Computed values

[DFT (PBEsol)] trichromium silicide (Fm-3m, No. 225): volume = 11.2 Å³ per atom [experiment: Cr3Si (Pm-3n): volume = 11.81 Å³/atom (diffraction)]
[DFT (PBEsol)] Fe5Ge2 (C2/m), no spin: density of states within about 0.2 eV of the Fermi level = 1.416 states/eV per atom, energy relative to the ferromagnetic start = 116.8 meV per Fe atom
[r2SCAN meta-GGA] CaAuF5 (P-1, No. 2): shear modulus (Hill average) = 12.08 GPa, Young's modulus (Hill average) = 30.67 GPa, Poisson's ratio (Hill average) = 0.270, longitudinal speed of sound in a polycrystal = 2.873 km/s, transverse speed of sound in a polycrystal = 1.613 km/s
[r2SCAN meta-GGA] LaLuCu2O6 (R32, No. 155): lattice constant a = 5.449 Å, lattice constant c = 12.84 Å, density = 8.101 g/cm³, mean distance to the nearest neighbour = 2.018 Å
[HSE06+D3(BJ)] HfSTe (Aem2, No. 39), +2.25% [001]/[010] shear strain (remark: doubtful): computed band gap = 0.27 eV
[r2SCAN meta-GGA] EuGe2-type barium silicide, uniaxial strain ε = +0.8% along [11-20]: volume = 25.6 Å³ per atom [experiment: unstrained BaSi2 (P-3m1): volume = 25.20 Å³/atom (diffraction)]
[HSEsol] Ni2AuCuIn8 (P422, No. 89), +0.75% [001]/[110] shear strain: density of states within about 0.4 eV of the Fermi level = 0.348 states/eV per atom
[r2SCAN+rVV10] ScNi2 (Fd-3m, No. 227), external pressure of 5 GPa: density of states within about 0.2 eV of the Fermi level = 0.639 states/eV per atom
[DFT-LDA] CoReS4 (Cmmm): density of states within about 0.2 eV of the Fermi level = 0.900 states/eV per atom
[r2SCAN+rVV10] Sc2ZrNiCu2Al3 (Amm2), +1.5% biaxial strain in the (100) plane (remark: doubtful): energy relative to the unstrained cell = 1.080 meV/atom
[MACE-MPA-0 (machine-learned potential)] RbZn4As3 (P4/mmm, No. 123), +1% biaxial strain parallel to (001): energy relative to the unstrained cell = 0.927 meV/atom, mean in-plane stress, positive in tension = 0.620 GPa
[r2SCAN meta-GGA] full-Heusler MnCo2Al, +0.75% biaxial strain parallel to (001): density of states within about 0.2 eV of the Fermi level = 0.708 states/eV per atom, mean Fermi velocity = 2.363 10⁵ m/s, spin polarisation near the Fermi level = -12.91 %, largest spin moment on one atom = 3.129 μB